cobalt niobate (space group Pbcn, No. 60) by DFT-r2SCAN => E<sub>f</sub> -2.54 eV atom⁻¹
thio-LISICON Li<sub>4</sub>GeS<sub>4</sub> by DFT-HSE06 => lattice parameter a 14.034 Å, b 7.738 Å, c lattice constant 6.171 Å [observed: a = 14.034, b = 7.755, c = 6.15 Å (diffraction, on the paper's own axes)]
Laves phase CsBi2 (space group Fd-3m) by DFT-r2SCAN => lattice parameter a 9.754 Å [observed: a = 9.746 Å (C15)]
rock salt lanthanum monosulfide by AM05 => incompressibility 88 GPa [observed: bulk modulus = 89 GPa (powder, synchrotron X-ray diffraction in a diamond anvil cell)]
Nb2SnC MAX phase (space group P63/mmc) by r2SCAN+rVV10 => volume 15.8 Å^3/atom
chernovite (yttrium arsenate) by optB86b-vdW => calculated smallest direct band-gap energy E<sub>g</sub>,dir 3.99 eV
KYbSiS<sub>4</sub> (space group P2<sub>1</sub>, No. 4) by r2SCAN+D4 => spin moment per Yb atom 0.72 Bohr magnetons
strontium hydroxide (space group Pnma, No. 62) by PET-OMat (a learned potential that was trained on PBE), at its own relaxed structure and not DFT's => volume 12.1 Å^3/atom
CaFeSi<sub>2</sub>O<sub>6</sub> (space group C2/c, No. 15) by DFT-PBEsol => ε<sub>s</sub> 11.2 [observed: static permittivity = 9 (hedenbergite)]
BaNd<sub>2</sub>Ti<sub>3</sub>O<sub>10</sub> (space group P2<sub>1</sub>/m, No. 11) by RPBE => lattice parameter a 7.833 Å, b 7.720 Å, c lattice constant 14.721 Å, lattice parameter β 97.52 degrees
FeB-type YPt by vdW-DF2 => volume 24.1 Å^3/atom
body-centered orthorhombic beryllium hydride, with r2SCAN cell and atomic positions by RPA => E<sub>f</sub> -0.13 eV atom⁻¹ [observed: BeH2 (amorphous): formation enthalpy = -19 kJ/mol]